Computed values

| Formula | Symmetry | System | measured | Method | Remark | Result |
|---|---|---|---|---|---|---|
| InAlPAs (11$\bar{2}$0) surface | R3m | film thickness 4.1 Å | - | HSE06@PBE | - | calculated bandgap 2.64 eV |
| SiGe | Pm | - | - | DFT-PBE | - | average distance between Ge and its 4 nearest neighbours 2.442 Å |
| TaP (110) surface | I4$_1$md | film thickness 4.7 Å | - | PET-OMAD-S (machine-learned potential) | - | E$_{surf}$ 2.39 J/m² |
| Ta$_3$CN$_2$ (010) surface | Amm2 | film thickness 13.5 Å | - | DFT-r2SCAN | - | DOS near E$_F$ (about ±0.2 eV) 0.344 states/eV per atom |
| Mo3Al2C | P4132 | N substituting for C, 1 in 4 | - | DFT-PBE | doubtful: it includes the strain energy of another functional's geometry | substitutional energy -0.82 eV |
| γ-AlH$_3$ (100) surface | - | film thickness 8.1 Å | bulk AlH3 (R-3c): optical gap = 3.72 eV (powder, UV-vis diffuse reflectance absorption edge) | HSE06@PBE | - | calculated E$_g$ (direct) 4.150 eV |
| rhombohedral In$_2$O$_3$ (0001) surface | - | film thickness 4.9 Å | bulk In2O3 (cubic, Ia-3): band gap = 2.8 eV (direct) | DFT-PBEsol | - | calculated E$_g$ (direct) 1.313 eV |
| MnFe3 | P-6m2 | (11-20) surface, 6.1 Å film | - | MEAM (force field) | - | E$_{surf}$ 2.16 J/m² |
| sodium hexafluorobismuthate | Fm-3m, no. 225 | neutral Bi_i defect, 32-atom cell, chemical potentials of the pure elements | - | DFT-PBEsol | - | formation energy -3.70 eV |
| W$_3$NbSe$_2$Te$_6$ | Pm | - | - | PBE+D3(BJ) | - | atomic volume 23.8 Å³ per atom |
| face-centered cubic Cu (001) surface | - | film thickness 10.9 Å | - | DFT-r2SCAN | - | DOS near E$_F$ (about ±0.2 eV) 0.278 states/eV per atom |
| BaSrCl$_4$ (101) surface | P4/mmm | film thickness 12.3 Å | - | DFT-PBE | - | VBM depth below vacuum 7.10 eV |